First-principles data

ScMg8 in Cmcm by r2SCAN meta-GGA => cell volume per atom 22.6 Å³ per atom
Sc₆OsBi₂ in P6̄2m by r2SCAN meta-GGA => cell volume per atom 23.3 Å³ per atom
La₆FeTl₂ in C2/m by r2SCAN+rVV10 => cell volume per atom 30.8 Å³ per atom
AgCoF₆ in P1̄ by r2SCAN meta-GGA => cell volume per atom 13.1 Å³ per atom
NaBaBi in P6̄2m by HSE06 hybrid DFT => cell volume per atom 37.1 Å³ per atom [measured: volume = 36.16 Å³/atom (diffraction)]
NaSrDyWO₆ in F4̄3m by r2SCAN+rVV10 => cell volume per atom 13.9 Å³ per atom
LuSc₃Mn₄Si₄ in Pm by r2SCAN+rVV10 => cell volume per atom 16.8 Å³ per atom
Ni8Ge2B3 in Pmmn by r2SCAN+rVV10 => cell volume per atom 9.8 Å³ per atom [measured: volume = 10.26 Å³/atom (diffraction)]
ZnFe₂(AsO₄)₂(OH)₂ in P2₁/c by r2SCAN+U => cell volume per atom 11.1 Å³ per atom [measured: volume = 10.94 Å³/atom (diffraction)]
ZnIn2SeS3 in P2/m by r2SCAN meta-GGA => cell volume per atom 24.4 Å³ per atom
YMgSn in I4/mmm by r2SCAN meta-GGA => cell volume per atom 25.6 Å³ per atom
perovskite magnesium metagermanate by HSE06 hybrid DFT => cell volume per atom 9.1 Å³ per atom [measured: MgGeO3 (C2/c): volume = 10.88 Å³/atom (293 K, diffraction)]
Γ-Fe₄Zn₉ by r2SCAN meta-GGA => cell volume per atom 13.5 Å³ per atom
Hf3CS3 in R3m by r2SCAN meta-GGA => cell volume per atom 18.0 Å³ per atom
Ag₂CdGeTe₂Se₂ in C2 by r2SCAN meta-GGA => cell volume per atom 29.2 Å³ per atom
Ba₄Ti₃O₁₀ in Fmm2 by r2SCAN meta-GGA => cell volume per atom 14.0 Å³ per atom
trimanganese tellurate in R3̄ by r2SCAN+U => cell volume per atom 12.2 Å³ per atom [measured: volume = 12.11 Å³/atom (293 K, diffraction)]
AuAsO₄ in C2/c by r2SCAN+rVV10 => cell volume per atom 14.5 Å³ per atom
Pr₂C₂H in C2/c by r2SCAN meta-GGA => cell volume per atom 18.3 Å³ per atom
Mg2B in R-3m by r2SCAN meta-GGA => cell volume per atom 15.7 Å³ per atom
CuMg3O4 in Pm-3m by r2SCANh => cell volume per atom 9.2 Å³ per atom
FeGe₃ in P1̄ by r2SCAN meta-GGA => cell volume per atom 15.8 Å³ per atom
Ag₂MgSnS₄ in P4̄2m by r2SCAN meta-GGA => cell volume per atom 23.9 Å³ per atom
YAlCO in R3̄m by HSE06 hybrid DFT => cell volume per atom 13.3 Å³ per atom
CoSb(PO₄)₂ in P1̄ by r2SCAN+U+rVV10 => cell volume per atom 12.1 Å³ per atom
Cu2MgSiS4 in Pmn21 by r2SCAN meta-GGA => cell volume per atom 18.6 Å³ per atom [measured: volume = 18.83 Å³/atom (293 K, diffraction)]
CaSnAs in P4/nmm by r2SCAN+rVV10 => cell volume per atom 26.7 Å³ per atom
Ba3NiO4 in R3c by r2SCAN meta-GGA => cell volume per atom 18.5 Å³ per atom
KTbSe4 in P4/nbm by r2SCAN meta-GGA => cell volume per atom 27.1 Å³ per atom
Hg₂CdS₃ in Imm2 by HSE06 hybrid DFT => cell volume per atom 25.8 Å³ per atom
TmMoO₄F in P2₁/c by r2SCAN+rVV10 => cell volume per atom 13.2 Å³ per atom
Ti₂VO₅ in Cmcm by r2SCAN meta-GGA => cell volume per atom 11.4 Å³ per atom